Calculations on monoclinic Mg4SSeTe2 [Pm, #6] (under 1.5 GPa) with HSE06@PBE yield a computed bandgap energy of 2.69 eV.
With r²SCAN, we obtain for L21 TiCo2Sn a C12 of 127.8 GPa, a C44 of 113.6 GPa, a maximum local spin moment of 1.240 μ_B, an isotropic Poisson ratio (VRH) of 0.274, a v_L (polycrystal) of 5.881 km/s and a transverse wave speed c_T in a polycrystalline solid of 3.281 km/s. In experiments on it, the ordered moment is 1.03 μB (for Co, Moment per Co).
With PBE, we obtain for rhombohedral PbSnO2 [R3m, #160] ((0001)-plane biaxial strain: +3%, cell clamped out of plane) a mean nearest-neighbour distance of 2.251 Å, a minimum distance from Pb to its nearest neighbors of 2.473 Å and a largest Pb–ligand distance in the first coordination shell of 2.473 Å.
With WC, we obtain for hexagonal Y4P2Te3 [P-6m2, #187] a computed bandgap energy of 0.00 eV.
With SevenNet-l3i5 (machine-learned potential), we obtain for NaLi2CuO2 [I4mm] (-3% biaxial strain in the (001) plane) an energy relative to the unstrained structure of 6.644 meV/atom and a mean in-plane normal stress in the tension-positive convention of -3.018 GPa.
With HSE06@PBE, we obtain for tetragonal C5HfN8 [I-4, #82] a computed bandgap energy of 2.19 eV.
With WC, we obtain for rhombohedral Cd2Zn3S3Se2 [R3m, #160] an electron band mass of 0.13 mₑ.
Calculations on SiGe3 [P-4m2] with GFN1-xTB (tight binding) yield a lowest zone-center optical phonon frequency (negative if imaginary) of 68.92 1/cm.
Calculations on CsCl-type AuZn (under 15 GPa) with PET-MAD-S 1.6 (machine-learned potential) yield an average volume per atom of 14.1 Å3/atom. As measured, AuZn (Pm-3m) at ambient pressure has a volume of 15.58 Å³/atom (diffraction).
With PBEsol, we obtain for cubic Ta4AlTe4Se4 [F-43m, #216] an enthalpy of formation of -0.60 eV per atom.
Calculations on cubic CuMn4AlSe8 [F-43m, #216] with PBE yield an enthalpy of formation of -0.49 eV per atom.
With GFN1-xTB (tight binding), we obtain for orthorhombic CoNiSi2 [Pmn21, #31] (-2% isotropic strain within the (100) plane) an energy relative to the unstrained structure of 5.567 meV/atom and a mean in-plane normal stress in the tension-positive convention of -2.977 GPa.